Simulation summary

compound  symmetry  case  measured  theory  result
Ba2C3  C2/m  -  -  AFQMC on cohesion (with the RPA's size correction)  E_coh (AFQMC) 5.34 eV atom⁻¹; fraction of the cohesive energy due to electron correlation 35 %
Al10Ga4O17  R-3m, #166  -  -  r2SCAN  volume 10.4 Å³/atom
Ga3CuO6  Pc, #7  -  -  r2SCAN  net magnetic moment μ 0.00 μB/atom
MgCoPt2  P4/mmm  -  -  PBEsol  net magnetic moment μ 0.00 μB/atom
calcium ferrite-type strontium scandate  -  -  -  r2SCAN  ΔHf -3.65 eV atom⁻¹
Rh2FeMgSc2  P-3m1, #164  double counting: fixed, bands: r2scan, kelvin: 600  -  r2SCAN+DMFT at 600 K with a fixed double counting  proportion of states on the magnetic ions at the poorer edge of the DMFT band gap, defined as 0 if the gap is absent or set by a broad band 0.00 %
C28H26O4N8S14  P-1, #2  -  -  HSE06+D3  volume 12.6 Å³/atom
Mn6NiMg7O14  R-3, #148  -  -  a learned potential, on a structure that the potential relaxed and DFT didn't  MLIP-relaxed volume (no DFT relaxation) 9.88 Å³/atom; energy of formation ΔEf from a machine-learned interatomic potential at the geometry optimized with that potential rather than DFT -2.507 eV atom⁻¹; machine-learned force field energy above the hull of competing phases (MLFF-optimised geometry, not optimised by DFT) 20 meV atom⁻¹
TiRuO4  Cc  -  -  r2SCAN+U  calculated direct band gap 0.44 eV
iron(II) tantalate (FeTa2O6)  P-1, #2  -  FeTa2O6 (P42/mnm): volume = 11.52 Å³/atom (diffraction)  r2SCAN+U+rVV10  volume 12.4 Å³/atom
Sc2CSe  R-3m  -  -  r2SCAN  net magnetic moment μ 0.00 μB/atom
ZrMg2O4  P2/c, #13  -  -  r2SCAN  theoretical density 4.47 g/cc; energy above the convex hull of competing phases 38 meV atom⁻¹; cohesive energy Ec 6.19 eV atom⁻¹
NiGe2O5  Pmn2_1, #31  -  -  r2SCAN+U  net magnetic moment μ 0.00 μB/atom
FeMn3Ge3  P-1, #2  -  -  r2SCAN  ΔHf -0.05 eV atom⁻¹
Nb2Ag2S5  Pnma, #62  -  -  r2SCAN  volume 19.0 Å³/atom
InRb7Ge8Te12  R3, #146  -  -  r2SCAN+rVV10  calculated energy band gap 1.64 eV
titanium dioxide (TiO2)  Pnma, #62  -  -  DD-r2SCANH  Eg^dir − Eg (DD-r2SCANH) 0.18 eV
InPd4Si2  P2_1/m, #11  -  -  the learned potential PET-MAD, at its own relaxed structure and not DFT's  MLIP-relaxed volume 16.59 Å³/atom; formation energy from a machine learning potential at its own optimized geometries -0.550 eV atom⁻¹; ΔE_MLIP vs. competing phases (all phases MLIP-relaxed) 81 meV atom⁻¹
Li2MgAs2  P31m  -  -  r2SCAN+rVV10  ΔHf -0.57 eV atom⁻¹
Ni4GeAs  Pnma  -  -  r2SCAN  ΔHf -0.23 eV atom⁻¹
Be2(BO3)F  R32  pH: 7  -  a Pourbaix diagram (r2SCAN, with tabulated energies of ions and oxides)  ΔG_pbx (pH 7, 1.23 V) 0.06 eV atom⁻¹; fraction of atoms, not counting oxygen and hydrogen, that pass into solution or the gas phase at pH 7 and a potential of 1.23 V 25 %; Pilling–Bedworth ratio for the O-containing solids formed at pH 7 and 1.23 V 1.3
IrTh3H4O4  P4/mmm, #123  -  -  r2SCAN+rVV10  volume 11.9 Å³/atom
TiGe3N5  P2_1/m, #11  -  -  r2SCAN  volume 12.2 Å³/atom
AuScO  P-1  -  -  r2SCAN  theoretical density 9.61 g/cc; energy above the convex hull of competing phases 116 meV atom⁻¹; cohesive energy Ec 5.77 eV atom⁻¹; density of states at the Fermi energy 0.19 per eV per atom
CuBS2  P-4m2, #115  -  -  r2SCAN  theoretical density 4.08 g/cc; cohesive energy Ec 4.35 eV atom⁻¹
Mn3Li8Si4O15  P2_1, #4  -  -  r2SCAN+U  bulk elastic modulus 89 GPa
AuCoS2  R-3m, #166  -  -  r2SCAN  volume 16.9 Å³/atom
Cu4Pd5Ni3  P4/mmm, #123  double counting: fixed, bands: pbesol, kelvin: 600  -  PBEsol+DMFT at 600 K with a fixed double counting, paramagnetic  gap in the paramagnetic DMFT spectral function 0.0 eV; DMFT mass enhancement 2.14; DMFT-calculated electronic heat capacity coefficient per f.u. 82.2 mJ/(mol K²); largest persistent on-site moment along one axis in the paramagnetic DMFT solution 0.57 μ_B; maximum root-mean-square z component of the instantaneous local moment in DMFT 1.07 μ_B
Fe6W2C  Cmmm, #65  -  -  r2SCAN  volume 12.0 Å³/atom
In2GeS5  P63/mmc  -  -  r2SCAN+rVV10  calculated direct band gap 1.19 eV
cubic VSrO3  Pm-3m, #221  double counting: following, bands: r2scan, kelvin: 600  -  r2SCAN+DMFT at 600 K  proportion of states on the magnetic ions at the poorer edge of the DMFT band gap, defined as 0 if the gap is absent or set by a broad band 0.00 %
K4Fe12O21H2  C2/m, #12  -  -  r2SCAN+U  ΔHf -1.66 eV atom⁻¹